half-Heusler HoPtBi: theory against experiment

Lattice constant a. In the lab it is 6.632 Å (powder X-ray diffraction). Calculations give 6.656 Å with DFT-PBEsol.